When a neutral Mn vacancy (next to 10 Mn and 2 Si) in Mn5Si [P-62m] (36-atom cell) is calculated with PBEsol, the density of states within about 0.4 eV of the Fermi level is 1.148 states/eV per atom. We ran r2SCAN+rVV10 on NiPt intermetallic [P2/m] and found that its density of states within about 0.4 eV of the Fermi level is 0.897 states/eV per atom, its spin polarisation near the Fermi level is -50.67 % and its largest spin moment on one atom is 0.976 μB. Measurements on Ni0.5Pt0.5 (alloy, Fm-3m) find an ordered moment of 0.28 μB (for Ni, magnetic diffuse neutron scattering). When LaYPd$_{2}$ intermetallic [P4/mmm] is calculated with r2SCAN+rVV10, the density of states within about 0.4 eV of the Fermi level is 0.729 states/eV per atom. We ran GAM on HfNi3Ge2 [P63/mmc] and found that its density of states within about 0.4 eV of the Fermi level is 0.567 states/eV per atom. We ran PBEsol on a neutral Co-on-Rh antisite defect (Co$_\text{Rh}$) in RhCo$_{2}$Al$_{3}$ intermetallic [P4/mmm] (24-atom cell) and found that its density of states within about 0.4 eV of the Fermi level is 0.459 states/eV per atom, its net spin moment of the cell is 0.002 μB, its largest spin moment on one atom is 0.000 μB and its spin polarisation near the Fermi level is 1.58 %. When Pt-site vanadium (4-fold site) in platinum silicide Pt$_{2}$Si [P31m] (1 in 18) is calculated with r2SCAN, the density of states within about 0.4 eV of the Fermi level is 0.242 states/eV per atom, the spin polarisation near the Fermi level is 9.71 %, the net spin moment of the cell is 2.745 μB and the largest spin moment on one atom is 1.984 μB. We ran r2SCAN+SOC on a neutral Pd vacancy in RhPdCu6 [P4/mmm] (32-atom cell) and found that its density of states within about 0.4 eV of the Fermi level is 0.642 states/eV per atom. We ran LDA on neutral interstitial Mg (Mg$_\text{i}$) in Ba$_{2}$Mg$_{3}$Al intermetallic [R$\bar{3}$m] (24-atom cell) and found that its density of states within about 0.4 eV of the Fermi level is 0.723 states/eV per atom. We ran HLE17 on P-site Br (Br$_\text{P}$) (6-fold site) in α-WP$_{2}$ (1 in 24) and found that its density of states within about 0.4 eV of the Fermi level is 0.393 states/eV per atom. We ran HSE06 on Sc$_{8}$AlInBi$_{2}$N$_{4}$ [Imm2] and found that its density of states within about 0.4 eV of the Fermi level is 0.390 states/eV per atom. We ran GAM on Al-site Hg (Hg$_\text{Al}$) in iron aluminum germanide FeAlGe [P4/nmm] (1 in 8) and found that its density of states within about 0.4 eV of the Fermi level is 0.753 states/eV per atom, its spin polarisation near the Fermi level is -36.09 %, its net spin moment of the cell is 11.85 μB and its largest spin moment on one atom is 1.903 μB. When the niobium cobalt arsenide Nb$_{4}$CoAs [P4/mcc] is calculated with WC, the density of states within about 0.4 eV of the Fermi level is 0.838 states/eV per atom. We ran EV93 on a neutral H interstitial in Co2AuTe4 [I41/amd] (28-atom cell) and found that its density of states within about 0.4 eV of the Fermi level is 0.385 states/eV per atom. When Bi-site Mg (Mg$_\text{Bi}$) (8-fold site) in CaRhBi$_{2}$ intermetallic [P4/nmm] (1 in 16) is calculated with r2SCAN+SOC, the density of states within about 0.4 eV of the Fermi level is 0.610 states/eV per atom. We ran r2SCAN on MnFe intermetallic [P$\bar{3}$m1] and found that its density of states within about 0.4 eV of the Fermi level is 1.018 states/eV per atom. When Ba5SrZn6Ga2 [P1] (middle pair) is calculated with PBEsol, the density of states within about 0.4 eV of the Fermi level is 0.809 states/eV per atom and the interaction energy of the pair (negative for attraction) is -0.004 eV. We ran HSEsol on Sr-site Sc (Sc$_\text{Sr}$) (4-fold site) in ordered Sr$_{4.5}$Ca$_{0.5}$Si$_{3}$ [C2/m] (1 in 18) and found that its density of states within about 0.4 eV of the Fermi level is 0.180 states/eV per atom. When Co substituting for Fe in Sc2Fe3Ir [R-3m] (1 in 12) is calculated with PBEsol, the density of states within about 0.4 eV of the Fermi level is 0.932 states/eV per atom, the spin polarisation near the Fermi level is -14.52 %, the net spin moment of the cell is 18.35 μB and the largest spin moment on one atom is 1.835 μB. When a neutral H interstitial in Ti2NiAl [P4/mmm] (32-atom cell) is calculated with r2SCAN+rVV10, the density of states within about 0.4 eV of the Fermi level is 0.964 states/eV per atom. When Mg-site Sn (Sn$_\text{Mg}$) in SrMgIn$_{2}$Al intermetallic [I$\bar{4}$m2] (1 in 5) is calculated with PBEsol, the density of states within about 0.4 eV of the Fermi level is 0.320 states/eV per atom. We ran HSE06 on LaPt$_{4}$Zn$_{6}$ intermetallic [P$\bar{6}$m2] and found that its density of states within about 0.4 eV of the Fermi level is 0.303 states/eV per atom. We ran r2SCAN on Zr-site Ta (Ta$_\text{Zr}$) (site 1 of 2) in HfZr$_{6}$In intermetallic [P$\bar{6}$m2] (8.33% Ta) and found that its density of states within about 0.4 eV of the Fermi level is 0.913 states/eV per atom. We ran optB86b-vdW on Sn2HgSeTe2 [C2] and found that its density of states within about 0.4 eV of the Fermi level is 0.392 states/eV per atom. When HfTiIr4Zn2 [I-4m2] is calculated with TM, the density of states within about 0.4 eV of the Fermi level is 0.392 states/eV per atom.